Simulation summary

We ran r2SCAN+D3(BJ) on ReMo3S6Se2 (space group No. 8) (strained +4.5% in shear between [100] and [010]) and found that its DOS near EF (about ±0.4 eV) is 0.261 states/eV per atom, its E(ε) − E(0) is 2.289 meV atom⁻¹ and its τ_shear is 0.833 GPa.
We ran r2SCAN+D3(BJ) on the copper sulfide Cu2S (space group No. 224) and found that its electron band mass is 0.23 m0.
We ran GGA-PBE on the zirconium titanium vanadium sulfide ZrTi2VS8 (space group No. 10) and found that its net magnetization is 0.08 μ_B/atom.
When the magnesium indium selenide MgIn2Se4 (space group No. 122) is calculated with PBE+D3(BJ) (remark: doubtful), the average high-frequency dielectric constant is 8.212 and the long-wavelength refractive index n∞ averaged over polarisation directions is 2.866.
When the scandium aluminum phosphide ScAlP2 (space group No. 156) is calculated with DFT-LDA, the average high-frequency dielectric constant is 9.197, the long-wavelength refractive index n∞ averaged over polarisation directions is 3.033 and the lowest zone-center optical phonon frequency (negative if imaginary) is 69.19 cm^-1.
We ran PET-OMat-S (machine-learned potential) on orthorhombic NiGe and found that its lowest zone-center optical phonon frequency (negative if imaginary) is 99.56 cm^-1.
We ran GGA-PBEsol on the gallium antimonide GaSb (+1.5% (110) biaxial strain, out-of-plane dimension fixed) and found that its lowest zone-center optical phonon frequency (negative if imaginary) is 217.0 cm^-1.
We ran PBE+D3(BJ) on cubic BiLi3 (space group No. 225) (uniaxial strain ∥ [111]: -0.75%) and found that its lowest zone-center optical phonon frequency (negative if imaginary) is 193.6 cm^-1.
When tausonite (TiSrO3) (uniaxial strain ∥ [110]: -2.4%) is calculated with rigid-ion Morse (force field), the V/N is 11.9 Å³ per atom. Experimentally, unstrained TiSrO3 (Pm-3m) has a volume of 11.85 Å³/atom (diffraction).
We ran GGA-PBEsol on the lanthanum bismuth iron oxide LaBiFe2O6 (space group No. 155) and found that its V/N is 11.2 Å³ per atom.
We ran GW (G₀W₀@PBE) on ordered MoS1.5Se0.5 (space group No. 156) and found that its computed band gap Eg is 1.13 eV. In experiments on MoS1.5Se0.5 (alloy, P63/mmc), the optical gap is 1.79 eV (1 layer, photoluminescence).
We ran GGA-PBEsol on the zirconium iron telluride Zr6FeTe2 (space group No. 189) (uniaxial strain ∥ [1-100]: -1.5%) (remark: doubtful) and found that its avg. transverse strain εT is 0.460 %.